First-principles data

Within r2SCAN+rVV10, a calcium substitutional on titanium in ordered Zr<sub>0.5</sub>Ti<sub>0.5</sub>Te<sub>2</sub> (P2/m) (1 in 4) is found to have an electronic density of states near the Fermi level (within about 0.4 eV) of 0.290 states/eV per atom.
Within optB86b-vdW, a neutral missing oxygen atom in potassium lanthanum ruthenium oxide K₂LaRuO₆ (No. 225) (30-site supercell, all Δμ = 0 relative to the elemental phases) (remark: doubtful: it includes the strain energy of another functional's geometry) is found to have a defect formation energy of 1.32 eV.
Within HSE06 hybrid DFT, a (101)-oriented slab of Ca<sub>3</sub>W<sub>2</sub>N<sub>6</sub> (about 8 Å thick (on the ordered crystal's own axes)) is found to have a calculated lowest direct band-gap energy E<sub>dir</sub> of 1.771 eV.
Within r2SCAN meta-GGA, the (100) surface of TaAu<sub>5</sub> (C2/m) (11.9 Å film) is found to have a surface energy γ of 0.98 J/m².
A neutral scandium vacancy (next to 3 Co, 4 Pd, 6 Sc and 1 Zn) in Sc<sub>4</sub>CoPd<sub>2</sub>Zn (R-3m) (32-atom cell, from the pure elements) was studied in DFT (PBEsol), where its defect formation energy equals 1.48 eV.
Within r2SCAN+SOC, the (010) surface of Ta<sub>11</sub>Nb (Cmmm) (20.9 Å film) (remark: doubtful: it includes the strain energy of another functional's geometry) is found to have a surface energy γ of 2.61 J/m².
Within DD-RSH-CAM, a silver substitutional on selenium (site 1 of 2) in ε-InSe (1 in 16) (remark: doubtful) is found to have a calculated width of the largest electronic gap close to E<sub>F</sub> of 0.752 eV, a net spin magnetisation per cell of 0.500 μB and a max. atomic spin moment m<sub>s</sub> of 0.042 μB. Measurements on undoped InSe (P-6m2) find a band gap of 1.31 eV (4 K, near-band-edge photoluminescence peak).
Within r2SCAN meta-GGA, the (001) surface of MnP-type RhSb (9.5 Å film) is found to have a vacuum work function of 4.74 eV.